DFT-PBE predicts that intermetallic Nd3Tl (Pm-3m, cubic) has an average volume per atom of 31.3 Å³ per atom. In experiments on it, the volume is 29.81 Å³/atom (diffraction).

DFT-PBE predicts that FeCl3 (iron chloride) (R-3, rhombohedral) has an average volume per atom of 27.7 Å³ per atom. When it is measured, the volume is 23.12 Å³/atom (diffraction).

r2SCANh predicts that CuZn2GaSe4 (I-4) has an average volume per atom of 22.2 Å³ per atom.

DFT-r2SCAN gives TiAs2 (titanium arsenide) (Pnma, orthorhombic) an average volume per atom of 16.8 Å³ per atom.